DFT results

[PBE+U] CrNiRbF6 (Imma, no. 74): volume = 15.6 Å³/atom
[MACE-MPA-0 (machine-learned potential)] CsCl-type AlRu: volume = 13.6 Å³/atom; vs measured: volume 13.39 Å³/atom (diffraction)
[PBE] ZnHgSe2 (P3m1, no. 156): volume = 27.0 Å³/atom
[SevenNet-l3i5 (machine-learned potential)] GaBAsSb (P3m1): volume = 19.8 Å³/atom
[PBE] InIrP (F-43m, no. 216): volume = 19.0 Å³/atom
[MACE-MPA-0 (machine-learned potential)] SnGeSe2 (R-3m): volume = 25.0 Å³/atom
[PBEsol] Cs2VCl3Br3 (R3m), at 3 GPa: volume = 26.5 Å³/atom
[PBE] Ta2LiKO6 (R32, no. 155), under 1.5 GPa: volume = 12.1 Å³/atom
[r2SCAN] Al4AsN3 (Cm, no. 8): volume = 13.0 Å³/atom
[Tersoff (force field)] orthorhombic tridymite (SiO2) (C2221), +3% uniaxial strain along [010]: volume = 15.7 Å³/atom; vs measured: unstrained SiO2 (C2221): volume 15.08 Å³/atom (diffraction)
[PBEsol] TiO2(B), +1.5% uniaxial deformation along [010]: volume = 11.9 Å³/atom; vs measured: unstrained TiO2 (P42/mnm): volume 10.39 Å³/atom (300 K, diffraction)
[r2SCAN] B1 PbS: volume = 26.6 Å³/atom; vs measured: volume 26.06 Å³/atom (250 K, diffraction)
[r2SCAN] PbSn2Si (R3m, no. 160): volume = 32.7 Å³/atom
[rev-vdW-DF2] SnCa3I8 (P3m1, no. 156), (0001) biaxial strain, ε = -0.5%: volume = 40.0 Å³/atom
[PBE+D3(BJ)-ATM+SOC] bcc Ti: volume = 16.4 Å³/atom; vs measured: volume 17.68 Å³/atom (298 K, diffraction)
[PET-MAD-S 1.6 (machine-learned potential)] TaNb3As2P2 (Pmm2), -1.2% biaxial strain in the (001) plane: volume = 16.5 Å³/atom
[PET-OMat-S (machine-learned potential)] cubic SrSnO3 (Pm-3m), at 2.5 GPa: volume = 13.7 Å³/atom; vs measured: SrSnO3 (Pnma) at ambient pressure: volume 13.07 Å³/atom (diffraction)
[rigid-ion Morse (force field)] cubic TiSrO3 (Pm-3m, no. 221), (001) biaxial strain, ε = +0.8%: volume = 12.2 Å³/atom; vs measured: unstrained TiSrO3 (Pm-3m): volume 11.85 Å³/atom (diffraction)
[PBE] filled skutterudite SnCo4Sb12: volume = 22.9 Å³/atom
[PET-MAD-S 1.6 (machine-learned potential)] ScGaN2 (P4/mmm, no. 123): volume = 10.5 Å³/atom
[WC] B2 RuZr (Pm-3m, no. 221): volume = 16.9 Å³/atom; vs measured: volume 17.21 Å³/atom (diffraction)
[PBE] Bi5NiK5Rb (Pmmn, no. 59): volume = 42.1 Å³/atom
[PBE+D3(BJ)] PtTe (R-3m, no. 166), (0001) biaxial strain, ε = -1%: volume = 22.2 Å³/atom; vs measured: unstrained PtTe (R-3m): volume 22.65 Å³/atom (diffraction)
[PET-MAD-S 1.6 (machine-learned potential)] WKCsF6 (P42/mmc, no. 131): volume = 18.2 Å³/atom
[PBEsol] ScLuSi2O7 (C2, no. 5), (010) biaxial strain, ε = -0.8%: volume = 11.8 Å³/atom
[CHGNet 0.3.0 (machine-learned potential)] V4HfC2N3 (R3m, no. 160), under 8 GPa: volume = 9.2 Å³/atom
[r2SCAN] GaP: volume = 20.6 Å³/atom; vs measured: volume 20.24 Å³/atom (diffraction)
[PBEsol] Pt4MgCd (P-6, no. 174): volume = 15.6 Å³/atom
[PBE] AlGaNP (Pmm2, no. 25), +1% uniaxial deformation along [100]: volume = 15.6 Å³/atom
[PET-OMat-S (machine-learned potential)] MoTi2Hf3N6 (Pm, no. 6): volume = 10.8 Å³/atom
[PBE] rock-salt YN: volume = 14.8 Å³/atom; vs measured: volume 14.50 Å³/atom (diffraction)
[WC] MoW2N3 (P-6m2, no. 187): volume = 10.2 Å³/atom